Computed values

## V2AuAl [I4/mmm]
vdW-DF3-opt1 results
ΔHf: -0.26 eV per atom

## CuSc5Se6S2 [R3m]
PET-MAD-S 1.6 (machine-learned potential) results
ΔHf: -1.80 eV per atom

## Sn2Mo [Fddd]
r²SCAN+rVV10 results
ΔHf: 0.01 eV per atom

## ZnMg4Se5 [R3m]
vdW-DF2 results
ΔHf: -1.34 eV per atom

## Ni2MoZrSi4 [P4mm]
PBEsol results
ΔHf: -0.62 eV per atom

## MnCs2F2Cl4 [I4/mmm]
WC results
ΔHf: -1.90 eV per atom

## RhRb3H6 [Fm-3m]
mBEEF results
ΔHf: -0.39 eV per atom

## Hg2CdMgS4 [P3m1]
r2SCAN results
ΔHf: -0.70 eV per atom

## In3Sc3Sb2S4 [P-1]
TM results
remark: doubtful: it includes the strain energy of another functional's geometry
ΔHf: -0.99 eV per atom

## PbHfZn2O6 [R3]
PBEsol results
ΔHf: -1.92 eV per atom

## PtSn2Se6 [P-3m1]
rev-vdW-DF2 results
ΔHf: -0.35 eV per atom

## B2 TiNi
MACE-MPA-0 (machine-learned potential) results
ΔHf: -0.35 eV per atom
experiment: formation enthalpy -67 kJ/mol (B2)

## Cs2Ag2ZrSe4 [C222]
GAM results
ΔHf: -0.82 eV per atom

## SnHf3S5Se3 [P3m1]
r²SCAN+rVV10 results
ΔHf: -1.47 eV per atom

## BeHgGeSe4 [I-4]
r2SCAN results
ΔHf: -0.46 eV per atom

## LaPtSbO6 [P312]
SCAN results
remark: doubtful: it includes the strain energy of another functional's geometry
ΔHf: -2.06 eV per atom

## ZnLi3Ni8Ge4 [I4/mmm]
MACE-MPA-0 (machine-learned potential) results
ΔHf: -0.20 eV per atom

## Pt2Mn [C2/m]
optPBE-vdW results
ΔHf: -0.36 eV per atom

## HgCd2S2Se [R3m]
HSE06 results
ΔHf: -0.58 eV per atom

## BaTeSe2 [P4mm]
r2SCAN results
ΔHf: -1.21 eV per atom

## GaAl2BSb4 [Imm2]
r2SCAN results
ΔHf: 0.33 eV per atom

## Mo4Se6TeS [P1]
r²SCAN+D3(BJ) results
ΔHf: -0.61 eV per atom

## CsNaOsO4 [I-4]
PBEsol results
ΔHf: -1.34 eV per atom

## ZnCd2PbSe4 [P1]
TM results
remark: doubtful: it includes the strain energy of another functional's geometry
ΔHf: -0.46 eV per atom

## HfTi2SrO6 [P-6m2]
PBEsol results
ΔHf: -2.50 eV per atom

## InNiY [C2/m]
PBEsol results
ΔHf: -0.51 eV per atom

## Mn3Ge [P63/mmc]
r2SCAN results
remark: doubtful
ΔHf: -0.08 eV per atom

## AlAgMg2Te4 [I-42m]
r2SCAN results
ΔHf: -0.74 eV per atom

## SnCu2S2Se [Cmc21]
PET-OMAD-S+D3(BJ) (machine-learned potential) results
ΔHf: -0.35 eV per atom

## A15 V3Si
r2SCAN results
ΔHf: -0.50 eV per atom
experiment: formation enthalpy -163 kJ/mol (give or take 0.018, at 298.15 K, by fluorine combustion calorimetry)

## Sc5SiS4 [I4/m]
BLYP results
ΔHf: -1.80 eV per atom

## Ni11Hf9 [I4/m]
HSE06 results
remark: doubtful: it includes the strain energy of another functional's geometry
ΔHf: -0.41 eV per atom